Calculated properties

According to PBEsol, N6 Nb3 Ta2 Ti1 (Cm) has a volume per atom of 10 Å³/atom. At the PBE+D3(BJ) level, Mo1 S3 Se1 Ti1 (P3m1) shows a volume per atom of 18 Å³/atom. At the PBE level, Mn1 P2 Zr2 (P6$_{3}$/mmc) shows a volume per atom of 16 Å³/atom. At the PBEsol level, C1 Hf1 Si1 V1 (R3m) shows a volume per atom of 13 Å³/atom. At the PET-OMat-S (machine-learned potential) level, Pt2CoNi (I-4m2) shows a volume per atom of 13 Å³/atom. At the rSCAN level, As3 Ga2 In1 (P3m1) shows a volume per atom of 25 Å³/atom. At the PBEsol level, Al1 In4 N8 Y3 (C222) ([100] axis strained uniaxially by +3%) shows a volume per atom of 13 Å³/atom. According to PBEsol, Ge1 O8 Si3 (Pmmm) (+0.8% isotropic strain within the (001) plane) has a volume per atom of 8 Å³/atom. At the PET-OMat-S (machine-learned potential) level, Co1 Mo3 (Pm$\bar{3}$n) shows a volume per atom of 14 Å³/atom. At the PBEsol level, Al2 Ga1 N4 Sc1 (P4mm) ([100] axis strained uniaxially by -2%) shows a volume per atom of 9 Å³/atom. According to optB88-vdW, In1 N2 Sc1 (P4/mmm) ([001] axis strained uniaxially by -1.5%) has a volume per atom of 12 Å³/atom. Measurements on unstrained NiS (R3m) find a volume of 13.96 Å³/atom (diffraction). According to PET-OMat-S (machine-learned potential), nickel(II) sulfide (Fm$\bar{3}$m) ([111] axis strained uniaxially by +1.5%) has a volume per atom of 13 Å³/atom. According to r²SCAN, As1 In4 P1 Sb2 (P3m1) (-1.5% isotropic strain within the (0001) plane) has a volume per atom of 30 Å³/atom. At the PBEsol level, Hf1 N8 Ti7 (P2/m) (-0.5% isotropic strain within the (100) plane) shows a volume per atom of 10 Å³/atom. At the PET-OMAD-S+D3(BJ) (machine-learned potential) level, Cr2 Mo1 Si6 (C222) (-2.4% isotropic strain within the (001) plane) shows a volume per atom of 11 Å³/atom. According to r2SCAN+D3(BJ), arsenic trichloride (P2$_{1}$2$_{1}$2$_{1}$) ([001] axis strained uniaxially by -3%) has a volume per atom of 27 Å³/atom. When unstrained KNbO3 (P4mm) is measured, the volume is 12.98 Å³/atom (diffraction). At the PET-MAD-S 1.6+D3(BJ) (machine-learned potential) level, KNbO3 (Pm-3m) (+3% biaxial strain in the (001) plane) shows a volume per atom of 13 Å³/atom. When GaAs (F-43m) is measured, the volume is 22.59 Å³/atom (diffraction). At the LDA level, zinc-blende GaAs (F-43m) shows a volume per atom of 23 Å³/atom. According to r²SCAN, As3 Ga5 N2 (C2) has a volume per atom of 18 Å³/atom. According to PBEsol, Sb1 Te1 (Fm$\bar{3}$m) has a volume per atom of 30 Å³/atom. According to PBEsol, Al2 Hf1 Ni2 Zr1 (Amm2) (+1% isotropic strain within the (001) plane) has a volume per atom of 16 Å³/atom. According to r²SCAN, Pb2HfTiO6 (P4mm) has a volume per atom of 13 Å³/atom. At the SevenNet-l3i5 (machine-learned potential) level, Br3 Cs2 I3 Nb2 (Amm2) (+1% isotropic strain within the (001) plane) shows a volume per atom of 41 Å³/atom. At the PBE level, Mg1 O6 Zn5 (P31m) (-0.75% isotropic strain within the (0001) plane) shows a volume per atom of 12 Å³/atom.